DFT results

Crystal  Symmetry  Case  experiment  Theory  Result
SnGeSi4N8  Pm  -3% uniaxial strain along [001]  -  DFT (PBEsol)  longest N bond length in the first coordination shell 1.995 Å; mean ε_trans 0.774 %
CsCl-type AgY  -  -  C44 = 37.2 GPa (300 K, experiment quoted from Morris et al. 2004)  optB88-vdW  C44 35.02 GPa; Poisson's ratio from the Hill-averaged bulk and shear moduli 0.320; longitudinal wave velocity of the polycrystalline aggregate 4.029 km/s; S-wave velocity of the polycrystalline material 2.074 km/s; θD from the mean sound velocity 239.8 K